Q: What does B3PW91 give for C$_{2}$H$_{5}$Cl in P2$_{1}$/c?
A: The calculated minimum direct energy gap is 7.621 eV.

Task: estimate the HSE06 result for PbLaZnNbO$_{6}$ in R3.
Answer: calculated minimum direct energy gap 4.403 eV

Q: What does HSE06 give for Be2Mg3Se2Te3 in R3m (-1% biaxial strain in the (0001) plane)?
A: The calculated minimum direct energy gap is 2.192 eV, the hole conductivity effective mass (directional harmonic mean) is 0.465 m₀, the total energy per atom referenced to zero strain is 1.309 meV per atom and the mean in-plane normal stress in the tension-positive convention is -0.914 GPa.

Q: What does LDA give for Zn5HgSe3Te3 in P3m1?
A: The calculated minimum direct energy gap is 0.186 eV.

Task: estimate the HSE06 result for Bi$_{2}$YS$_{4}$Cl in C2/m (pressure: 1.5 GPa).
Answer: calculated minimum direct energy gap 2.780 eV

Q: What does HSE06 give for Sr$_{2}$TeSe$_{2}$ in I4/mmm?
A: The calculated minimum direct energy gap is 2.127 eV and the median energy of optical transitions is 4.988 eV.

Q: What does SCAN0 give for orthorhombic inverse perovskite Sr$_{3}$SiO (+2.4% equibiaxial strain in (001))?
A: The calculated minimum direct energy gap is 1.645 eV.
In the lab, Sr3SiO (Pnma) shows an optical gap of 0.84 eV (from a Tauc plot for a direct gap, at room temperature, by diffuse reflectance, on a pressed powder).

Q: What does PBEsol give for CsNbI$_{5}$Cl in P1?
A: The calculated minimum direct energy gap is 0.706 eV.

Q: What does sX-LDA give for ZnCd$_{4}$S$_{4}$Se in P1 (-0.5% uniaxial deformation along [010])?
A: The calculated minimum direct energy gap is 1.746 eV.

Q: What does HSE06+D3(BJ) give for AtIBr$_{2}$ in Cmc2$_{1}$ (remark: doubtful: this method may have relaxed the cell to another structure than the given one)?
A: The calculated minimum direct energy gap is 2.444 eV and the hole conductivity effective mass (directional harmonic mean) is 2.316 m₀.

Q: What does LDA give for Zn2SeS in P-4m2?
A: The calculated minimum direct energy gap is 1.783 eV.

Q: What does HSE06 give for BaCaMg$_{4}$Bi$_{4}$ in Cmmm?
A: The calculated minimum direct energy gap is 0.225 eV.